Simulation summary

B2 ruthenium aluminide, -1.5% axial strain in the [111] direction
functional: r²SCAN
bulk resistivity at room temperature: 6.7 μΩ-cm
expt.: unstrained RuAl (Pm-3m): resistivity = 14.3 μΩ cm (polycrystal, 300 K, van der Pauw)

Br4GaI2MgTl (C2, #5)
functional: PET-OMAD-S+D3(BJ) (machine-learned potential)
G_H: 6.86 GPa
E_VRH: 18.72 GPa
Poisson's ratio ν_H in the Hill approximation: 0.364
polycrystalline longitudinal sound velocity: 2.500 km s⁻¹
polycrystalline transverse sound velocity: 1.155 km s⁻¹
elastic-constant Debye temperature T_D: 123.0 K

CLaSi2W2 (P4/mmm, #123)
functional: HSE06
frequency of the lowest Γ-point optical mode (negative values denote imaginary frequencies): 119.6 cm^-1

ReS5TeW2 (Cm, #8)
functional: rVV10
bulk modulus B: 47 GPa

scheelite-type BaWO4 (I41/a)
functional: G0W0+BSE
ground-state direct-exciton binding energy: 2.322 eV
first bright exciton energy E_X: 5.250 eV
refractive index at λ = 589 nm from the Bethe–Salpeter equation: 1.828
expt.: refractive index = 1.84

BaRuSb (P4/nmm)
functional: r²SCAN
DOS near E_F (about ±0.2 eV): 0.739 states/eV per atom

CClO2Sn (C2/m, #12)
functional: LDA
remark: doubtful: it includes the strain energy of another functional's geometry
enthalpy of formation: -1.34 eV atom⁻¹

lithium zinc arsenide (LiZnAs) (Cmc2_1, #36)
functional: HSE06
calculated band gap E_g: 1.27 eV
expt.: LiZnAs (F-43m): band gap = 1.5 eV (direct)

Cs3NaSe (Pm-3m, #221)
functional: r²SCAN
electron band mass: 0.31 mₑ

MoCo2 (Cmcm), at 5 GPa
functional: r²SCAN
remark: without LO-TO splitting
maximum zone-center phonon frequency (no LO-TO splitting): 303 cm^-1

Ag2CdSe3SiTe (Cm, #8), biaxial ε_∥ = +1.5%, (100) plane
functional: GGA-PBEsol
total energy per atom referenced to zero strain: 2.738 meV atom⁻¹
mean biaxial stress (tension positive): 1.130 GPa

Ca4Po3Te (Pm-3m, #221), biaxial ε_∥ = +1.2%, (001) plane
functional: GGA-PBEsol
total energy per atom referenced to zero strain: 2.669 meV atom⁻¹
mean biaxial stress (tension positive): 1.047 GPa

Hg2MgTe6Zn3 (P3m1, #156)
functional: HSE06
calculated minimum vertical band gap: 1.135 eV

Ba2CdF6 (Immm)
functional: GGA-PBEsol
average volume per atom: 17.0 Å³ per atom

CdCoMnNi (F-43m, #216)
functional: LDA+SOC
magnetization M: 1.09 μ_B/atom

In4MgPd2Sr (Immm, #71)
functional: PET-OMat-S (machine-learned potential)
enthalpy of formation: -0.51 eV atom⁻¹